{"formula": "CN2Nb3", "sg": "No. 139", "xc": "MS0", "DOS within ~0.2 eV of E_F [states/eV per atom]": 0.432}
{"formula": "Br6GeK2Pb", "sg": "No. 146", "case": "at p = 1.5 GPa", "xc": "HSE", "V/N [Å^3/atom]": 34}
{"formula": "CsI6K2La", "sg": "No. 146", "xc": "DFT-LDA", "remark": "doubtful", "directional harmonic mean hole mass ⟨1/m_h*⟩⁻¹ [m0]": 4.894}
{"formula": "ordered Si0.5Ge0.5", "sg": "No. 69", "case": "at p = 3 GPa", "xc": "PET-OMAD-S (machine-learned potential)", "remark": "without LO-TO splitting", "top zone-centre optical mode [cm^-1]": 511, "lab value": "Si0.5Ge0.5 (diamond-type random alloy, Fd-3m): highest zone-centre phonon 490 cm⁻¹ (film, 300 K, Raman scattering)"}
{"formula": "AsBaClSr", "sg": "No. 160", "xc": "GGA-PBEsol", "elastic tensor component C33 [GPa]": 36.44, "elastic tensor component C44 [GPa]": 17.85, "ν_H": 0.263, "longitudinal sound velocity v_l (polycrystalline) [km s⁻¹]": 3.482, "shear sound speed (polycrystalline) [km s⁻¹]": 1.976, "elastic Debye temperature θ_D [K]": 204.7}
{"formula": "AlGa2LuO6", "sg": "No. 148", "xc": "r²SCAN", "V/N [Å^3/atom]": 11}
{"formula": "AgMgNaS4Sn", "sg": "No. 82", "case": "+2.4% [001] uniaxial strain", "xc": "r²SCAN", "cell parameter a [Å]": 5.918, "c lattice constant [Å]": 11.42, "D_calc [g/cc]": 3.338, "average nearest-neighbor distance [Å]": 2.475, "shortest S–neighbor distance in the first coordination shell [Å]": 2.412, "maximum distance from S to its first-shell neighbors [Å]": 2.686}
{"formula": "IrAlO4", "sg": "I41md", "xc": "GGA-PBEsol", "V/N [Å^3/atom]": 10}
{"formula": "AsMgRu", "sg": "No. 129", "xc": "MACE-MPA-0 (machine-learned potential)", "V/N [Å^3/atom]": 17}
{"formula": "SSc2Se2", "sg": "No. 71", "xc": "r²SCAN", "cell parameter a [Å]": 3.738, "b-axis length [Å]": 5.403, "c lattice constant [Å]": 11.53, "D_calc [g/cc]": 3.994, "average nearest-neighbor distance [Å]": 2.633}
{"formula": "GaLaZn", "sg": "No. 46", "case": "in the LaZnAl lattice", "xc": "rev-vdW-DF2", "DOS within ~0.2 eV of E_F [states/eV per atom]": 0.475}
{"formula": "BiPSr2Zn", "sg": "No. 11", "xc": "optB88-vdW", "remark": "doubtful: it includes the strain energy of another functional's geometry", "E_f [eV/atom]": -0.9}
{"formula": "Ca2Ni2V", "sg": "No. 12", "xc": "GGA-PBEsol", "E_f [eV/atom]": 0.1}
{"formula": "NaAg3ZrSe4", "sg": "P-43m", "xc": "HSE", "V/N [Å^3/atom]": 28}
{"formula": "ZnV2O6 (zinc metavanadate)", "sg": "No. 5", "case": "[010], [001] shear strain component = +5.4%", "xc": "EV93", "calculated E_g^dir [eV]": 2.693, "lab value": "unstrained ZnV2O6 (C2/m): smallest direct gap 2.6 eV (powder, diffuse reflectance)"}
{"formula": "BGaInP3", "sg": "No. 186", "xc": "r²SCAN+rVV10", "V/N [Å^3/atom]": 19}
{"formula": "CN4Nb4W", "sg": "No. 187", "xc": "HSE12s+SOC", "V/N [Å^3/atom]": 11}
{"formula": "Ba4H4At3Cl", "sg": "I4mm", "xc": "optB88-vdW", "V/N [Å^3/atom]": 30}
{"formula": "As2MgNi2", "sg": "No. 69", "xc": "HSE12", "V/N [Å^3/atom]": 15}
{"formula": "CoMn", "sg": "No. 221", "xc": "r²SCAN+SOC", "net magnetic moment μ [μB per atom]": 2.0}
{"formula": "Br5ClPb2Sr", "sg": "No. 8", "xc": "r²SCAN", "V/N [Å^3/atom]": 35}
{"formula": "HSY", "sg": "No. 194", "xc": "r²SCAN", "V/N [Å^3/atom]": 15}
{"formula": "TeSe2", "sg": "R-3m", "case": "+1.5% uniaxial strain along [1-100]", "xc": "optPBE-vdW", "V/N [Å^3/atom]": 30}
{"formula": "Ga2LiRbS4", "sg": "No. 82", "case": "+3% (100) biaxial strain", "xc": "r²SCAN", "energy relative to the unstrained structure [meV/atom]": 7.067, "average in-plane stress (tensile positive) [GPa]": 1.522}